| Formula | Symmetry | Functional | Remark | Cell volume per atom [Å³ per atom] | lab value |
|---|---|---|---|---|---|
| AuTlS₂ | P4/mbm | vdW-DF3-opt2 | - | 24 | - |
| Sr2CaIn4O9 | R32 | HSE06 | - | 14 | - |
| chalcopyrite ZnSiAs₂ | I-42d | LDA | - | 21 | - |
| Cd₂Zn₂S₃Te | R3m | Stillinger-Weber (force field) | - | 24 | - |
| Ba5Ca | P-62m | r²SCAN | - | 61 | - |
| cubic CdS | F-43m | HSE06 | - | 25 | volume 24.81 Å³/atom (diffraction) |
| ordered ZrS₀.₂Se₁.₈ | Cm | rev-vdW-DF2 | - | 25 | - |
| YB₂C | Pbam | r2SCAN+D3(BJ) | - | 11 | - |
| SrMg6AlIn | P4mm | r²SCAN | - | 25 | - |
| TaMo₅ | P-3m1 | MACE-MPA-0 (machine-learned potential) | - | 16 | - |
| Zr₂TiSe₃Te₃ | Cm | r2SCAN+D3(BJ) | - | 27 | - |
| ordered Sn₀.₇₅Ge₀.₂₅O₂ | Immm | rigid-ion Morse (force field) | - | 11 | - |
| beta-CuI | P-3m1 | rVV10 | - | 27 | CuI (F-43m): volume 29.08 Å³/atom (diffraction) |
| CrCo₅ | Amm2 | PBEsol | doubtful | 10 | - |
| ZnHgSSe | Cc | HSE12s | - | 24 | - |
| MoSiGe | P3₂12 | vdW-DF3-opt1 | - | 14 | - |
| AgAu₃In₈ | P422 | PET-OMat-S (machine-learned potential) | - | 23 | - |
| TiRu2NiAl2 | P4mm | PET-OMat-S (machine-learned potential) | - | 14 | - |
| Ta₃W₂Mo₃ | Immm | PBEsol | - | 16 | - |
| Si₃Ge₂Sn | Cm | HSE06 | - | 23 | - |
| CaSnP2O8 | C2/m | r²SCAN | - | 13 | - |
| CaPb₄Te₂Se₃ | Cm | PBEsol | - | 30 | - |
| Ag₄Al | I4/m | r²SCAN | - | 17 | - |
| ZrTiSi | I4/mmm | r2SCAN+SOC | - | 18 | - |
| Rh3Zn2Al | Cmmm | PET-OMAD-S (machine-learned potential) | - | 13 | - |
| Ti₃TaNb₂GeSi₂ | Amm2 | PBEsol | - | 16 | - |
| Ba₈Sr₆Ir | R-3 | r²SCAN | - | 59 | - |
| Zr₂Pt₂Te₃Se₅ | Pm | r2SCAN+rVV10 | - | 26 | - |
| LiFeO₃ | Pnna | PBEsol | not the ground state | 9 | - |
| LaY₂Ga₃N₆ | C2 | PET-OMAD-S (machine-learned potential) | - | 14 | - |
| ZrW₂Mo₃N₆ | P312 | MS-PBEl | - | 10 | - |
| LaPdIn | P-62m | PBEsol | - | 23 | - |